At the r²SCAN level, palladium nickel silicide (PdNiSi₂) [P4mm, #99] shows an average volume per atom of 12.8 Å³/atom. At the MACE-MPA-0 (machine-learned potential) level, the Pd-Cu compound Pd₃Cu [I4/mmm, #139] shows a stiffness matrix element C44 of 77.67 GPa, a Poisson's ratio (Hill) of 0.348, a longitudinal acoustic velocity (polycrystalline average) of 4.425 km/s, a polycrystalline transverse sound velocity of 2.138 km/s and a Debye temperature derived from elastic moduli of 292.0 K. According to r²SCAN, cubic perovskite KZnF₃ [Pm3̄m, #221] (under uniaxial strain of -0.8% in the [001] direction) (remark: without LO-TO splitting) has a maximum zone-center phonon frequency (no LO-TO splitting) of 446 cm^-1. In experiments on unstrained KZnF3 (Pm-3m), the highest zone-centre phonon is 408.1 cm⁻¹ (single crystal, infrared reflectivity at room temperature). According to HSE, In₂AlP₂Sb [P3m1, #156] (using the In₂AlAs₂Sb cell parameters) has a calculated band-gap energy of 0.00 eV. At the GGA-PBEsol level, NaAsF6 [Fm-3m] shows an average volume per atom of 16.6 Å³/atom. At the LDA level, magnesium mercury fluoride (MgHgF₃) [Pm3̄m, #221] shows a DOS within ~0.2 eV of EF of 0.414 states/eV per atom. At the rev-vdW-DF2 level, iron zinc telluride (FeZnTe₂) [P4̄m2, #115] (remark: doubtful) shows a DOS within ~0.4 eV of EF of 0.808 states/eV per atom. According to GGA-PBEsol, ordered Sn₀.₁₂₅Ge₀.₈₇₅ [P3m1, #156] has a length of lattice vector a of 4.089 Å, a lattice parameter c of 13.44 Å, a ρ of 5.353 g cm⁻³ and a nearest-neighbor distance averaged over all atoms of 2.481 Å. According to PET-OMAD-S (machine-learned potential), ZrHf4N5 [Immm] has a Hill shear modulus of 153.8 GPa, an isotropic Young's modulus in the Voigt–Reuss–Hill (VRH) scheme of 385.7 GPa, a Poisson's ratio (Hill) of 0.254, a longitudinal acoustic velocity (polycrystalline average) of 6.061 km/s, a polycrystalline transverse sound velocity of 3.481 km/s and a Debye temperature derived from elastic moduli of 510.7 K. At the r²SCAN level, copper cadmium zinc oxide (Cu₂CdZnO₄) [P4/mmm, #123] (remark: without LO-TO splitting) shows a maximum zone-center phonon frequency (no LO-TO splitting) of 582 cm^-1. According to revTPSS, Hf₂TiGeO₈ [P2, #3] (remark: doubtful: it includes the strain energy of another functional's geometry) has a ΔHf of -2.90 eV atom⁻¹. At the r²SCAN level, the Pd-Cu-Sn-Bi compound PdCuSnBi [P3m1, #156] (using the AuCuSnBi cell parameters) shows a nearest-neighbor distance averaged over all atoms of 2.722 Å and an average Pd-site bond length (8 nearest neighbors) of 2.806 Å. According to RPBE, BaSrHfZrO₆ [P2/m, #10] (remark: doubtful) has a mh* (harmonic average over directions) of 1.410 m_0. According to GGA-PBE, rutile MoO2 [P42/mnm] has an average volume per atom of 11.6 Å³/atom. In the lab, MoO2 (P42/mnm) shows a volume of 11.02 Å³/atom (diffraction). According to LDA, α-NaFeO2-type NaInO2 [R-3m] has a calculated lowest direct band-gap energy E_dir of 2.238 eV. Experiment gives it a band gap of 3.9 eV (powder). At the PBE0 level, zirconium tungsten oxide (ZrWO₅) [I4mm, #107] (using the TiWO₅ cell parameters) shows a calculated lowest direct band-gap energy E_dir of 3.714 eV.